L10 iron platinum / DFT (PBE) / density of states within about 0.2 eV of the Fermi energy: 0.626 states/eV per atom / mean Fermi speed: 5.316 10⁵ m/s / degree of spin polarisation around E_F: -38.92 % / maximum spin magnetic moment on a single atom: 2.942 μB [expt.: ordered moment = 2.8 μB (for Fe, by neutron diffraction, on a bulk sample)]